First-principles data

| Formula | Symmetry | System | Theory | Remark | Result | observed |
|---|---|---|---|---|---|---|
| Y5Ti3N8 | R-3m | - | r2SCAN meta-GGA | - | volume per atom 12.4 Å³/atom | - |
| C16H24Br4CuN2 | C2 | - | rVV10 | without LO-TO splitting | highest Γ-point phonon frequency 3191 1/cm | - |
| ZrNi3Ge4 | Pm | - | MACE-MPA-0 (machine-learned potential) | - | volume per atom 15.5 Å³/atom | - |
| Co2MnGa | P4/mmm | P4/mmm order with 67% unlike pairs | DFT (PBEsol) | - | formation enthalpy -0.21 eV/atom | Co2MnGa (Fm-3m): formation enthalpy = -120 kJ/mol (powder, 298 K, high-temperature direct synthesis calorimetry) |
| FePd2Au | R-3m | - | PET-OMat-S (machine-learned potential) | without LO-TO splitting | highest Γ-point phonon frequency 256 1/cm | - |
| cesium scandium manganese iodide CsScMnI6 | P312 | biaxial ε∥ = -3%, (0001) plane | PBEsol+SOC | - | net magnetization 0.56 μ_B/atom | - |
| C7H8P4Te | P21 | - | r²SCAN+D3(BJ) | - | hole effective mass (harmonic mean over directions) 0.706 m_0 | - |
| C10H4N2S2 | P-1 | at 4 GPa | r²SCAN+D3(BJ) | - | longest H–neighbour distance in the first coordination sphere 1.080 Å; volumetric change -15.58 % | - |
| La5Cd2Sn | I4/mcm | -1.2% biaxial strain in the (001) plane | r2SCAN meta-GGA | - | volume per atom 32.1 Å³/atom | - |
| CsPH | C2/m | - | r2SCAN meta-GGA | - | transverse sound velocity vt of the polycrystalline aggregate 1.355 km s⁻¹; ΘD (elastic) 148.6 K | - |
| anti-rutile Ti2N | - | - | MACE-MPA-0 (machine-learned potential) | - | formation enthalpy -1.35 eV/atom | formation enthalpy = -397.4 kJ/mol (handbook value quoted as experimental) |
| Sr4Sb2S | I4/mmm | - | DFT-LDA | - | volume per atom 34.4 Å³/atom | - |
| SeO2Cl2 | Fdd2 | pressurized to 4 GPa | DD-RSH-CAM | - | computed electronic band gap 5.41 eV | - |
| delafossite ScCuO2 | R-3m | biaxial ε∥ = +4.5%, (11-20) plane | DFT (PBEsol) | doubtful | average electron effective mass 0.67 m_0 | - |
| Ba4SbTe2Cl | I4/mmm | - | DFT (PBEsol) | without LO-TO splitting | highest Γ-point phonon frequency 113 1/cm | - |
| titanium molybdenum tantalum silicide TiMo2TaSi4 | Pmm2 | biaxial ε∥ = -1.2%, (100) plane | DFT-LDA | doubtful | DOS within ~0.2 eV of EF 0.447 states/eV per atom | - |